| crystal | space group | case | theory | result |
|---|---|---|---|---|
| NiRhCl6 | P312 | - | r²SCAN+U | max. atomic moment 1.63 Bohr magnetons; magnetisation μ0M 0.06 T; magnitude of the spin polarization at the Fermi level 99 %; ferromagnetic stabilization energy relative to the lowest competing magnetic order 21 meV per magnetic atom |
| Cs3TlTeS | P2_1/m, #11 | - | optB86b-vdW | formation enthalpy -0.94 eV/atom |
| MgCoH3 | R-3c | - | r2SCAN meta-GGA | max. AM spin splitting 0.13 eV; stabilization energy of the best altermagnetic state over the best non-altermagnetic state 204.5 meV per magnetic atom |
| PbCuF8 | P-1 | - | DFT (PBE) | magnetic moment 0.00 μ_B/atom |
| Li2InGaTe4 | I-4 | - | HSEsol | magnetic moment 0.00 μ_B/atom |
| Ca3In | Fm-3m, #225 | - | DFT (PBE) | formation enthalpy -0.23 eV/atom |
| PtIn | P6/mmm | - | r2SCAN meta-GGA | mass per unit volume 12.54 g cm⁻³; E_hull (compound itself excluded from the hull) 20 meV/atom; cohesive energy Ec 4.65 eV/atom; total density of states (TDOS) at EF 0.24 per eV per atom |
| Rb2SnTeO6 | P-31c, #163 | - | HSE06 hybrid DFT | theoretical minimum direct band gap 4.34 eV |
| Sr4HgO5 | C2, #5 | - | r2SCAN meta-GGA | formation enthalpy -2.48 eV/atom |
| CuNi4O8 | R-3m, #166 | pH: 7 | a Pourbaix diagram (r²SCAN+U, with tabulated energies of ions and oxides) | energy above the Pourbaix hull at pH = 7 and E = 1.23 V 0.11 eV/atom; proportion of atoms other than O and H forming aqueous or gaseous species at 1.23 V and pH 7 80 %; volume of oxygen-bearing solid decomposition products relative to the original volume at 1.23 V and pH 7 0.2 |
| LiMnAs | Fddd, #70 | - | r2SCAN meta-GGA | theoretical VBM–CBM gap 1.09 eV |
| Cs7SbTe | F-43m, #216 | - | r²SCAN+rVV10 | mass per unit volume 2.27 g cm⁻³; E_hull (compound itself excluded from the hull) 209 meV/atom; cohesive energy Ec 1.66 eV/atom |
| LuHfN2Br | R-3m, #166 | start: r²SCAN | GW (G0W0@r²SCAN) | theoretical VBM–CBM gap 2.74 eV |
| KIrBr2F4 | C2/c, #15 | - | r2SCAN meta-GGA | volume 21.1 Å3/atom |
| LiAcTeF2 | R-3m, #166 | - | r2SCAN meta-GGA | optical dielectric constant calculated with r2SCAN 4.27 |
| LaMgAl2 | Cmcm, #63 | - | a learned potential, quasi-harmonic to first order, on a structure that the potential relaxed and DFT didn't | MLIP-predicted c-axis CTE at room temperature 11.1 ppm/K |
| BaCaMn4As4 | P4/mmm, #123 | - | r2SCAN meta-GGA | theoretical VBM–CBM gap 0.37 eV |
| Ti2Tl2C | P6_3/mmc, #194 | - | r2SCAN meta-GGA | mass per unit volume 9.72 g cm⁻³; cohesive energy Ec 4.69 eV/atom; total density of states (TDOS) at EF 0.389 per eV per atom |
| SrCaZn2Pb2 | P3m1, #156 | - | r2SCAN meta-GGA | mass per unit volume 7.04 g cm⁻³; E_hull (compound itself excluded from the hull) 12 meV/atom; cohesive energy Ec 2.57 eV/atom; total density of states (TDOS) at EF 0.11 per eV per atom |
| CoRhGe | Cmcm, #63 | - | DFT (PBEsol) | volume 12.7 Å3/atom |
| Ca2TiO4 | P21/c | (101) surface | r2SCAN meta-GGA | specific surface energy 0.87 J/m2 |
| NaCuTiF7 | Imma, #74 | native sodium interstitial (Na_i) | r2SCAN meta-GGA | binding energy of an extra sodium atom to the host lattice 3.13 eV; single-Na insertion potential 3.13 V; ΔV_rel(Na_i) 5.7 Å³; change in total magnetic moment of the cell on adding one Na atom 0.05 Bohr magnetons |
| Mn2CrSbO6 | P2_1/c, #14 | - | r²SCAN+U | mass per unit volume 5.92 g cm⁻³; E_hull (compound itself excluded from the hull) 20 meV/atom |
| NbVCl6 | P-31m, #162 | - | r²SCAN+U+rVV10 | theoretical VBM–CBM gap 0.41 eV |